DFT results

formula  symmetry  method  remark  formation energy from the elements [eV per atom]  experiment
ordered Ga0.5Sc0.5N  P-6m2  MACE-MPA-0 (machine-learned potential)  -  -1.02  -
ordered Ga0.5Al0.5As0.5Sb0.5  Pmm2  DFT-LDA  -  -0.24  -
CdSnO3  C2/m  rSCAN  doubtful: it includes the strain energy of another functional's geometry  -1.59  -
TiAl  P-6m2  GGA-PBEsol  -  -0.26  TiAl (P4/mmm): formation enthalpy -70.2 kJ/mol